Computed values

r2SCAN predicts that KCuTe$_{2}$Se$_{2}$ (space group P2$_{1}$2$_{1}$2$_{1}$, orthorhombic) has a volume of 29.8 Å³/atom. r²SCAN+rVV10 predicts that Mg$_{2}$PbAs$_{2}$ (space group Pnma, orthorhombic) has a ΔE$_{f}$ of -0.48 eV per atom. r2SCAN predicts that VCr2SiB5 (space group Pmm2) has a ρ of 4.86 g/cm3, a signed distance to the hull of all other phases (positive above) of 119 meV/atom, a crystal binding energy relative to isolated atoms of 5.59 eV per atom and a DOS at the Fermi level of 0.42 per eV per atom. Boltzmann equation in the hybrid HSE06, with Ga's mass set to 27 predicts that calcite-type GaBO$_{3}$ (space group R$\bar{3}$c, rhombohedral) (temperature: 300, mass of: Ga, mass: 27.0) has an off-diagonal share of the phonon thermal conductivity at 300 K in an HSE06 BTE calculation with the mass of one atomic species changed of 2.02 %, a proportion of heat-carrying phonon scattering due to 4-phonon interactions at 300 K (Peierls-Boltzmann equation, HSE06 hybrid functional, one element assigned a different mass) of 4.1 %, a Λ$_{50}$% of κ$_{L}$ accumulation (300 K, BTE, HSE06, one element's mass changed) of 25.5 nm, an a-axis phonon thermal conductivity κ$_{ph}$ at T = 300 K from HSE06 Boltzmann transport with one element's mass artificially changed of 25.77 W/mK, a lattice thermal conductivity along the b axis at 300 K from the Boltzmann transport equation in HSE06 with the atomic mass of one element changed of 25.77 W/mK and a κ$_{lat}$,c (300 K, BTE, HSE06, mass substitution on one element) of 26.21 W/mK. r2SCAN predicts that Sc3P2S (space group P-3m1) has a volume of 18.5 Å³/atom. r²SCAN+U+rVV10 predicts that CaTiCl$_{6}$ (space group R$\bar{3}$, rhombohedral) has a bulk modulus B$_{0}$ of 27 GPa. r2SCAN gives K$_{2}$SiS$_{4}$ (space group C2/m, monoclinic) a ρ of 2.07 g/cm3, a signed distance to the hull of all other phases (positive above) of 6 meV/atom and a crystal binding energy relative to isolated atoms of 3.71 eV per atom. r²SCAN+U predicts that Cu$_{3}$WO$_{6}$ (space group Pa$\bar{3}$, cubic) has an elastic shear modulus of 60 GPa and a tensile modulus of 157 GPa. HSE06 gives TlPbTa$_{2}$O$_{5}$F$_{3}$ (space group P2$_{1}$/c, monoclinic) a computed bandgap energy of 4.09 eV. r2SCAN predicts that ReBe$_{3}$ (space group Pm$\bar{3}$m, cubic) has a magnetic moment of 0.00 μB/atom. r²SCAN with independent particles and HSE06's gap, where absorption reaches 1 per μm predicts that Rb$_{2}$CuZnSiAs$_{3}$ (space group Pm, monoclinic) (remark: 0.57 eV above the gap) has an E(α = 1 μm⁻¹) of 1.56 eV. G0W0@r²SCAN predicts that ZrTi (space group Amm2, orthorhombic) (start: r²SCAN) has a hot-electron lifetime at 2 eV (G0W0) of 3.0 fs, a G0W0 electron inelastic mean free path at 2 eV of 0.6 nm, a quasihole lifetime at 2 eV from one-shot GW of 3.0 fs, an inelastic mean free path (IMFP) of 2 eV holes from G₀W₀ of 0.6 nm and a G0W0 electron inelastic mean free path at 5 eV of 0.2 nm. evGW0 from r²SCAN gives chalcopyrite ZnGeN$_{2}$ a minimum direct band gap (evGW0) of 3.36 eV. In the lab, ZnGeN2 (Pna21) shows a band gap of 3.4 eV (photoluminescence). Boltzmann equation in r²SCAN gives YP3N6 (space group Fdd2) (temperature: 300) an orientationally averaged κ$_{lat}$ at 300 K from r2SCAN of 10.0 W/mK, a κ$_{lat}$ along the lowest-conductivity axis (T = 300 K, BTE, r²SCAN) of 8.74 W/mK, a κ$_{L}$ anisotropy (max/min) at 300 K from the r²SCAN phonon BTE of 1.30, an average phonon linewidth-to-frequency ratio at 300 K from the Boltzmann transport equation with r2SCAN of 1.10 % and a fraction of the phonon thermal conductivity carried by interband tunneling at 300 K (r2SCAN BTE) of 6.00 %. r2SCAN predicts that PdAu$_{4}$Be$_{5}$ (space group P4/mmm, tetragonal) has a ΔE$_{f}$ of -0.19 eV per atom. r2SCAN gives Hf$_{3}$Ta$_{2}$C$_{5}$ (space group Immm, orthorhombic) a bulk modulus B$_{0}$ of 284 GPa. r²SCAN+rVV10 gives Mg3VS4 (space group R-3m) a ΔE$_{f}$ of -1.57 eV per atom. HSE06 predicts that CaMnPH (space group P4/nmm, tetragonal) (remark: with a line 92% as strong at 202 cm⁻¹) has a wavenumber of the most intense Raman band calculated with HSE06 of 293 1/cm. r²SCAN, for the best-conducting or the mean polarisation predicts that La$_{4}$AsS$_{3}$ (space group I4/mmm, tetragonal) has a lowest plasmon energy for the most conductive or the average polarisation of 1.86 eV. r²SCAN with the gap of HSE06, with independent particles gives Pt$_{3}$TiO$_{8}$ (space group R$\bar{3}$m, rhombohedral) a film extinction coefficient at 193 nm of 1.32 and a film RI at 193 nm of 2.55. r2SCAN gives LuIrGe (space group Pnma, orthorhombic) a volume of 17.8 Å³/atom. Experimentally, it has a volume of 17.65 Å³/atom (diffraction). a fit to the RPA's screening (on r²SCAN's bands) gives MgHgO2 (space group R-3m) a screening parameter of 1.35 Å⁻¹. GW (G0W0@r²SCAN) predicts that SiO$_{2}$ (space group P2$_{1}$2$_{1}$2$_{1}$, orthorhombic) has a computed bandgap energy of 9.60 eV. In experiments on SiO2 (quartz, P3121), the band gap is 9.0 eV (approximate). HSE06 gives CuBeGaSe$_{3}$ (space group Cm, monoclinic) a ΔE$_{f}$ of -0.71 eV per atom.